{"compound": "Ta2Ti2CN", "space_group": "Pm", "method": "DFT (PBE)", "mean bond length between the Ta site and its 3 nearest neighbours [Å]": 2.175}
{"compound": "HfWO5", "space_group": "I4mm", "method": "r2SCAN meta-GGA", "ΔH_f [eV/atom]": -2.8}
{"compound": "CdMgF4", "space_group": "Cmmm", "method": "PBE+U", "mean atomic volume [Å³/atom]": 14}
{"compound": "Zr4Mo5Fe3", "space_group": "C2/m", "system": "[010] axis strained uniaxially by -1%", "method": "DFT (PBE)", "density of states within about 0.4 eV of the Fermi energy [states/eV per atom]": 0.947, "spin polarisation near the Fermi level [%]": 7.33, "max. atomic spin moment m_s [Bohr magnetons]": 1.734, "strain energy [meV/atom]": 0.916, "tension-positive uniaxial stress [GPa]": -1.673}
{"compound": "In6GaAlP8", "space_group": "Pm", "method": "GFN1-xTB (tight binding)", "B_0 [GPa]": 69}
{"compound": "Th5Sn3", "space_group": "P6_3/mcm", "observed": "formation enthalpy = -510 kJ/mol (give or take 0.021, by direct synthesis calorimetry)", "method": "AM05", "remark": "doubtful: it includes the strain energy of another functional's geometry", "ΔH_f [eV/atom]": -0.5}
{"compound": "Ge2Y2O5", "space_group": "P-3m1", "method": "rev-vdW-DF2", "computed band gap [eV]": 0.6}
{"compound": "Cr2SeTe", "space_group": "Pmn2_1", "system": "[100] axis strained uniaxially by +2.4%", "method": "DFT (PBEsol)", "density of states within about 0.2 eV of the Fermi energy [states/eV per atom]": 0.704, "max. atomic spin moment m_s [Bohr magnetons]": 3.273, "strain energy [meV/atom]": 1.682, "tension-positive uniaxial stress [GPa]": 1.116}
{"compound": "Sc2GaN3", "space_group": "P-3m1", "method": "DFT (PBE)", "remark": "without LO-TO splitting", "ω_max(Γ) [1/cm]": 632}
{"compound": "MgCdSn2O6", "space_group": "R3", "system": "[0001] axis strained uniaxially by +1.5%", "method": "DFT (PBE)", "harmonic mean of the directional hole effective masses [m_0]": 2.212}
{"compound": "WVS3Se", "space_group": "P3m1", "system": "-0.8% (0001) biaxial strain", "method": "PBE+D3(BJ)", "ε_zz (z normal to the (0001) plane) [%]": 0.292}
{"compound": "CoAg", "space_group": "P-3m1", "method": "DFT (PBE)", "ΔH_f [eV/atom]": 0.3}
{"compound": "ZnSnO2", "space_group": "P4mm", "method": "DFT-LDA", "ΔH_f [eV/atom]": -1.5}
{"compound": "SnSiO4", "space_group": "Cmmm", "method": "DFT (PBEsol)", "ΔH_f [eV/atom]": -2.1}
{"compound": "NaLiY2S4", "space_group": "Cm", "method": "DFT-LDA", "harmonic mean of the directional hole effective masses [m_0]": 0.495}
{"compound": "Mo4Se5Te3", "space_group": "Cm", "method": "PBE+D3(BJ)", "volumetric mass density [g/cm³]": 7.493, "mean nearest-neighbor separation [Å]": 2.575, "cell parameter a [Å]": 26.98, "lattice parameter b [Å]": 3.358, "c [Å]": 5.797, "angle between the a and c axes of the conventional cell [degrees]": 101.4}